Simulation summary

* Ga$_4$Al$_2$P$_3$As$_3$ (Pm): r2SCAN meta-GGA lattice constant a 6.814 Å, lattice constant b 3.934 Å, lattice constant c 9.642 Å
* Nb$_4$VN$_5$ (P-6m2), $\mathrm{O_{N}}$ center (site 2 of 3), 1 in 20: r2SCAN meta-GGA lattice constant a 2.917 Å, lattice constant c 14.17 Å, mean distance from the doped site to its 6 nearest neighbours 2.242 Å, change in volume per atom 0.094 %
* BaB$_2$PbO$_6$ (R-3): HSE06 hybrid DFT lattice constant a 5.094 Å, lattice constant c 18.20 Å
* Ti2Ni2AlBi (I-42d), Ta at the Ti position, 1 in 8: r2SCAN meta-GGA lattice constant a 5.879 Å, lattice constant c 11.76 Å, mean distance from the doped site to its 10 nearest neighbours 2.785 Å, change in volume per atom 0.352 %
* Ti2V2Mn (I4/mmm): r2SCAN meta-GGA lattice constant a 3.047 Å, lattice constant c 15.11 Å, density 5.979 g/cm³, mean distance to the nearest neighbour 2.522 Å, shortest distance between two atoms 2.438 Å
* Hf$_6$ZrNbN$_8$ (P3m1), $\mathrm{C_{N}}$ center (site 7 of 8), 4.17% C: r2SCAN meta-GGA lattice constant a 3.124 Å, lattice constant c 21.77 Å, mean distance from the doped site to its 6 nearest neighbours 2.266 Å, change in volume per atom 0.333 %
* ordered Hf$_{0.5}$Zr$_{1.5}$N (Amm2), $\mathrm{S_{N}}$ center (next to 1 Hf and 5 Zr), 1 in 8: r2SCAN meta-GGA lattice constant a 3.330 Å, lattice constant b 7.744 Å, lattice constant c 7.685 Å, mean distance from the doped site to its 6 nearest neighbours 2.432 Å, change in volume per atom 3.581 %
* L12 NbRu$_3$, $\mathrm{Mn_{Nb}}$ center, 1 in 8: r2SCAN meta-GGA lattice constant a 3.861 Å, mean distance from the doped site to its 12 nearest neighbours 2.674 Å, change in volume per atom -0.804 %
* NbPdSi (Pnma): r2SCAN meta-GGA lattice constant a 6.464 Å, lattice constant b 3.752 Å, lattice constant c 7.452 Å [experiment: a = 6.43, b = 3.767, c = 7.444 Å (Guinier powder X-ray diffraction, on the paper's own axes)]
* AgZn$_7$Ga$_4$ (P-3m1): r2SCAN meta-GGA lattice constant a 2.899 Å, lattice constant c 25.77 Å
* La14AlSn (P4/mmm): r2SCAN meta-GGA lattice constant a 7.198 Å, lattice constant c 10.55 Å
* Ni$_3$In$_7$ (Im-3m), $\mathrm{Mg_{In}}$ center (4-fold site), 1 in 28: r2SCAN meta-GGA lattice constant a 9.173 Å, mean distance from the doped site to its 4 nearest neighbours 2.685 Å, change in volume per atom -0.277 %